Computed values

C₄H₁₂Sb₁₀S₈ in P1̄, external pressure of 2 GPa
functional: HSE06+D3
remark: doubtful: the result may have an error that comes from the set-up or the analysis
Sb-site bond distance averaged over the first neighbor shell: 2.348 Å

Al₂VTi₃N₂ in P3̄m1
functional: N12
remark: doubtful: it includes the strain energy of another functional's geometry
formation energy from the elements: -1.05 eV atom⁻¹

Zr₂Nb₂CN₃ in R3̄m
functional: PET-MAD-S 1.6 (machine-learned potential)
elastic constant C44: 165.9 GPa
Poisson's ratio (Hill): 0.271
longitudinal acoustic velocity (polycrystalline average): 7.517 km s⁻¹
vt (polycrystal): 4.215 km s⁻¹
θD from elastic constants: 615.4 K

BiAu₄In₂Sb in Amm2, [010] axis strained uniaxially by +0.8%
functional: DFT (r2SCAN)
distance from indium to the furthest atom in its first coordination sphere: 3.237 Å
avg. transverse strain εT: -0.323 %

SnFe₇ in I4/mmm
functional: DFT-PBEsol
net magnetic moment μ: 1.97 μ_B/atom

C7H6ClN3O4S2 in P1, +0.5% biaxial strain in the (001) plane
functional: DFT (LDA)
remark: doubtful
direction-averaged hole mass mh (harmonic mean): 6.379 mₑ

CrCuBaF₆ in C2
functional: SevenNet-0 (machine-learned potential)
remark: without LO-TO splitting
ω_max(Γ): 471 1/cm

Sb2O3 in P63mc, at 8 GPa
functional: hybrid DFT (HSE06)
volume change: -6.193 %

LaY2RhPd2In3 in Amm2
functional: DFT-PBEsol
formation energy from the elements: -0.81 eV atom⁻¹

SrVB4 in P6/mmm
functional: MACE-MPA-0 (machine-learned potential)
formation energy from the elements: -0.30 eV atom⁻¹

CuBaSb in P6₃/mmc
functional: DFT-PBEsol
a-axis length: 4.545 Å
calculated density: 6.364 g/cm³
average nearest-neighbor distance: 2.924 Å
shortest Sb–neighbor distance in the first coordination shell: 2.624 Å
distance from antimony to the furthest atom in its first coordination sphere: 2.624 Å
measured: a = 4.614, c = 9.412 Å (BeZrSi type)

InMn₅ in Cmmm, [010] axis strained uniaxially by +1%
functional: MACE-MPA-0 (machine-learned potential)
V/N: 13.1 Å³/atom

Co2PtPd in P4/mmm, +1% uniaxial strain along [001]
functional: hybrid DFT (HSE06)
net magnetic moment μ: 1.23 μ_B/atom

Al₃Ga₂InAs₆ in P3m1, under uniaxial strain of +1.6% in the [112̄0] direction, other dimensions fixed
functional: hybrid DFT (HSE06)
calculated lowest direct band-gap energy E_dir: 1.263 eV
direction-averaged hole mass mh (harmonic mean): 0.269 mₑ
E_strained − E_unstrained: 1.399 meV/atom
uniaxial stress (+ tensile, − compressive): 1.648 GPa

C₅Cl₃MnO₅Sn in P2₁/c
functional: hybrid DFT (HSE06)
remark: doubtful
direction-averaged hole mass mh (harmonic mean): 6.831 mₑ

ZnAl₅Y₄ in Amm2
functional: hybrid DFT (HSE06)
calculated Eg: 0.00 eV

NbTa₅S₈ in Pm, external pressure of 1.5 GPa
functional: DFT (r2SCAN)
V/N: 19.0 Å³/atom

AlAg₂ in Pmmn, (001) in-plane biaxial strain of -0.5%
functional: DFT (r2SCAN)
near-Fermi-level density of states (DOS, window half-width ≈ 0.2 eV): 0.294 states/eV per atom
E_strained − E_unstrained: 0.306 meV/atom
average in-plane normal stress (+ tensile, − compressive): -0.774 GPa

C4H5N3S in P-1
functional: DFT (LDA)
remark: doubtful: it includes the strain energy of another functional's geometry
formation energy from the elements: -0.10 eV atom⁻¹

Zn₂Mg₂CdSeTe₄ in Cm
functional: DFT-PBEsol
CBM effective mass: 0.12 mₑ

Pd₅Fe₃ in Cmmm, non-spin-polarized
functional: PBEsol+SOC
remark: doubtful: it includes the strain energy of another functional's geometry
ΔE relative to the FM-initialized calculation: 834.4 meV per Fe atom

Pb₄SSe₃ in Cmmm
functional: DFT (r2SCAN)
θD from elastic constants: 210.5 K

In3Te4 in R-3m, +3% uniaxial strain along [0001]
functional: r²SCAN+D3(BJ)
V/N: 31.7 Å³/atom

FeAu8 in I4/mmm
functional: PBEsol+DMFT
maximum PM-phase persistent d-shell moment: 2.766 μB
maximum equal-time d-shell moment: 2.847 μB

CoPt6In in P4/mmm
functional: DFT (r2SCAN)
remark: not the ground state
calculated Eg: 0.00 eV

Ti₂TaNbO₈ in C222
functional: MACE-MPA-0 (machine-learned potential)
lowest ω_opt(Γ) (< 0 if imaginary): 43.73 1/cm

hexagonal TiB₂
functional: DFT (LDA)
V/N: 8.2 Å³/atom
measured: volume = 8.59 Å³/atom (diffraction)

Nb₅C₄N in R3̄m
functional: SG4
V/N: 10.9 Å³/atom

Ti₃TaC₂Ge₂ in Pmm2, [001] axis strained uniaxially by -0.8%
functional: DFT (r2SCAN)
remark: doubtful: the average over energy may be far from the value at the Fermi level itself, and can even change the other way
near-Fermi-level density of states (DOS, window half-width ≈ 0.2 eV): 0.533 states/eV per atom

HfSeH₂ in R3m
functional: DFT-PBEsol
remark: doubtful: the gap is so narrow that the bands may be inverted
CBM effective mass: 0.29 mₑ

In₄Ag₃CdLa₄Mg₄ in P4̄3m
functional: hybrid DFT (HSE06)
remark: without LO-TO splitting
ω_max(Γ): 189 1/cm

GaLiK₂F₆ in Fm3̄m, external pressure of 7.5 GPa
functional: vdW-DF3-opt2
CBM effective mass: 0.72 mₑ